[HSE06] ThMn2SiAs4 (space group No. 121): computed band gap Eg = 0.46 eV
[r²SCAN] Re2O5 (space group I4/mmm), no spin: cell volume per atom = 16.9 Å³ per atom
[r²SCANh] Re3SnAs6 (space group No. 64): net magnetization = 0.00 μB per atom
[r²SCAN+rVV10] Nb2NS2 (space group No. 164): ΔHf = -1.24 eV atom⁻¹
[r²SCAN+rVV10] Hg2InSe3I (space group No. 1): cell volume per atom = 30.7 Å³ per atom
[r²SCAN] CsLa3Te4 (space group No. 166): D_calc = 5.68 g/cc, energy relative to competing phases = 8 meV/atom, atomisation energy per atom = 4.49 eV atom⁻¹, density of states at the Fermi level = 0.46 per eV per atom
[r²SCAN] CuZr3Te6 (space group No. 157), no spin: D_calc = 6.36 g/cc, atomisation energy per atom = 4.37 eV atom⁻¹, density of states at the Fermi level = 0.317 per eV per atom
[r²SCAN] Ba(IO3)2 (space group Cm): computed band gap Eg = 3.91 eV
[r²SCAN+rVV10] NaAsTe2 (space group Ccc2): ΔHf = -0.40 eV atom⁻¹
[r²SCAN] LiCuO (space group No. 139): average electron effective mass = 0.65 m_0
[r²SCAN] BaSnGe3O9 (space group P-6c2): cell volume per atom = 15.3 Å³ per atom; vs lab value: volume = 15.04 Å³/atom (diffraction)
[PBEsol] CsYHg2Cd2 (space group P-3m1): line resistivity at 8 nm linewidth and 300 K (square cross-section) = 68.3 micro-ohm cm
[r²SCAN] K2PbIn2O6 (space group No. 12): maximum eigenvalue of the hole effective-mass tensor = 26.84 m_0, VB1–VB2 splitting at the VBM = 0.29 eV, closest approach in energy of the next band to the lowest conduction band in the vicinity of the CBM = 3.37 eV, smallest energy separation to the next band among states near the valence band maximum = 0.00 eV, splitting between the spin-up and spin-down conduction band minima = 0.00 eV, energy separation between the VBM and the opposite-spin valence band edge = 0.00 eV
[the learned potential PET-MAD, at its own relaxed structure and not DFT's] HfTe2O6 (space group No. 143): average atomic volume at the MLIP-relaxed geometry = 15.59 Å³ per atom, ML-potential formation energy at its own relaxed geometry = -1.919 eV atom⁻¹, energy above hull after MLIP-only relaxation = 48 meV/atom
[r²SCAN] NbO(PO4) (space group No. 9): D_calc = 3.76 g/cc, energy relative to competing phases = 11 meV/atom, atomisation energy per atom = 6.11 eV atom⁻¹
[r²SCAN+rVV10] beta-GaTe: net magnetization = 0.00 μB per atom